Within PBE, monoclinic MgCdZn$_2$Se$_4$ (Pm) (+1.6% biaxial (001) strain at constant perpendicular cell length) is found to have a strain energy per atom of 4.176 meV atom⁻¹ and a direction-averaged in-plane stress σ$_{ip}$ (positive for tension) of 1.715 GPa.
monoclinic CrMoB$_8$ (C2/m) was studied in MS2 (remark: doubtful: it includes the strain energy of another functional's geometry), where its ΔH$_f$ equals -0.1 eV per atom.
Within PBE, ZrOHCl (Pmm2) (+0.8% biaxial strain in the (001) plane) is found to have a V/N of 14 Å3/atom.
Within GFN1-xTB (tight binding), 3R-MoSe$_2$ (remark: doubtful: it relaxed to a cell whose proportions differ from the given one's by over 8%) is found to have a calculated minimum direct band gap of 1.206 eV. In experiments on MoSe2 (P63/mmc), the smallest direct gap is 1.54 eV (spectroscopic ellipsometry).
orthorhombic TiNbVN$_3$ (Imm2) (under uniaxial strain of +1.5% in the [100] direction) was studied in PBE, where its lattice parameter along the a axis equals 3.050 angstrom, its b equals 4.280 angstrom, its unit cell dimension c equals 9.049 angstrom, its calculated density equals 6.572 g cm⁻³, its average nearest-neighbor distance ⟨d$_{NN}$⟩ equals 2.108 angstrom and its shortest Nb nearest-neighbour distance equals 2.141 angstrom.
Within HSE06@PBE, baddeleyite-type HfO$_2$ (under uniaxial strain of +2% in the [010] direction) is found to have a calculated VBM–CBM gap of 5.8 eV. As measured, unstrained HfO2 (monoclinic, P21/c) has a band gap of 5.31 eV (powder, 300 K, diffuse reflectance).
Within PET-OMat-S (machine-learned potential), C1 N4 Nb4 W1 (P3m1, no. 156) is found to have a lowest optical phonon frequency at Γ (imaginary shown as negative) of 88.93 1/cm.
Within PET-OMat-S (machine-learned potential), MnTiP2 (P-3m1) is found to have a V/N of 15 Å3/atom.
Within HSE06@PBE, YAlO3 (R-3) (+1% biaxial strain in the (0001) plane) is found to have a calculated VBM–CBM gap of 6.5 eV.
Within PET-OMAD-S (machine-learned potential), vacancy-ordered double perovskite Cs$_2$WCl$_6$ is found to have a V/N of 29 Å3/atom. When it is measured, the volume is 29.87 Å³/atom (293 K, diffraction).
HgZnTe2 (P3m1) was studied in PET-OMat-S+D3(BJ) (machine-learned potential), where its lowest optical phonon frequency at Γ (imaginary shown as negative) equals 23.09 1/cm.
orthorhombic ordered Sn$_{0.5}$Si$_{0.5}$O$_2$ (Cmmm) (fixed GeSiO$_4$ cell) was studied in PBEsol, where its electron effective mass equals 0.38 m_0.
Within PBE+U, RbNiGe3O8 (C2) is found to have a V/N of 17 Å3/atom.
Within PBEsol, matlockite-type BaFBr (P4/nmm) is found to have a lattice parameter along the a axis of 4.455 angstrom, a unit cell dimension c of 7.381 angstrom, a calculated density of 5.355 g cm⁻³ and an average nearest-neighbor distance ⟨d$_{NN}$⟩ of 2.882 angstrom. When it is measured, a = 4.508, c = 7.441 Å (diffraction) and the density is 4.96 g/cm³ (291 K).
Within PBEsol, rock-salt YSe (Fm$\bar{3}$m) (biaxial ε$_∥$ = -1%, (001) plane) is found to have a V/N of 23 Å3/atom. In the lab, unstrained YSe (Fm-3m) shows a volume of 23.19 Å³/atom (diffraction).
MgSiN2 (R3m) (-1.5% biaxial strain in the (0001) plane) was studied in PBE, where its strain energy per atom equals 6.235 meV atom⁻¹ and its direction-averaged in-plane stress σ$_{ip}$ (positive for tension) equals -6.036 GPa.
Within PW91, W (Im-3m) is found to have a N(E) within ~0.2 eV of E$_F$ of 0.455 states/eV per atom and an average electron speed at the Fermi level of 8.009 10⁵ m/s.
Within rev-vdW-DF2, hexagonal PtMoSe$_2$Te$_2$ (P$\bar{6}$m2) (remark: doubtful) is found to have a unit cell dimension c of 13.41 angstrom.
Within HSE06, Si2GeSn (P-4m2) (-0.5% biaxial strain in the (110) plane) is found to have a calculated VBM–CBM gap of 0.8 eV.
Within LDA, wurtzite GaAs is found to have a bulk modulus of 73 GPa. In experiments on GaAs (F-43m), the bulk modulus is 75.5 GPa (300 K, adiabatic).
hexagonal Ti$_3$Bi (P6$_3$/mmc) (biaxial ε$_∥$ = +2%, (0001) plane) was studied in PBE, where its lattice parameter along the a axis equals 6.121 angstrom, its unit cell dimension c equals 4.751 angstrom, its calculated density equals 7.596 g cm⁻³, its average nearest-neighbor distance ⟨d$_{NN}$⟩ equals 2.915 angstrom, its shortest Ti nearest-neighbour distance equals 2.879 angstrom and its longest Ti bond length in the first coordination shell equals 3.243 angstrom.
Within PBE, tetragonal SrPt$_2$As$_2$ (P4/nmm) (under uniaxial strain of -0.75% in the [100] direction) (remark: doubtful: the k-mesh, or the interpolation on it, may be too coarse) is found to have a N(E) within ~0.2 eV of E$_F$ of 0.626 states/eV per atom.
Within PET-MAD-S 1.6 (machine-learned potential), rhombohedral ordered Hf$_{0.25}$Zr$_{0.75}$N (R$\bar{3}$m) (remark: without LO-TO splitting) is found to have a highest-frequency Γ mode without LO–TO splitting of 494 1/cm.
CdGa2SnO6 (P-3m1) (on the lattice of CdAl2SnO6) was studied in r2SCAN+D3(BJ) (remark: doubtful: the gap is so narrow that the bands may be crossed or inverted), where its calculated minimum direct band gap equals 0.083 eV.
In4AlBP6 (P3m1) was studied in PET-OMAD-S (machine-learned potential), where its bulk modulus equals 73 GPa.
W2SSe3 (Pmn21) was studied in r2SCAN (remark: doubtful), where its electron effective mass equals 0.46 m_0.
Within rSCAN, monoclinic SnC$_7$ (Cm) is found to have a calculated VBM–CBM gap of 0.0 eV.
Within TPSS, tetragonal CdAuSb (P4/nmm) (at p = 4 GPa) is found to have a calculated VBM–CBM gap of 0.0 eV.
hexagonal TiMo$_3$N$_4$ (P$\bar{6}$m2) was studied in MS2, where its N(E) within ~0.2 eV of E$_F$ equals 0.424 states/eV per atom.
L12 LuGa$_3$ was studied in PET-OMat-S (machine-learned potential) (remark: without LO-TO splitting), where its highest-frequency Γ mode without LO–TO splitting equals 169 1/cm.
A free-standing 2D crystal of In$_5$SbSe$_9$ was studied in PBEsol, where its average nearest-neighbor distance ⟨d$_{NN}$⟩ equals 2.667 angstrom, its height difference Δz between the highest and lowest atoms equals 6.620 angstrom, its lattice parameter along the a axis equals 3.962 angstrom, its b equals 20.46 angstrom and its average distance from the In site to its 6 nearest neighbors equals 2.799 angstrom.
Within PET-OMat-S+D3(BJ) (machine-learned potential), tetragonal Sc$_3$InAl$_3$N$_7$ (I4mm) ([110]–[001] shear strain: +2.25%) is found to have a strain energy per atom of 2.545 meV atom⁻¹ and a shear stress component of 3.614 GPa.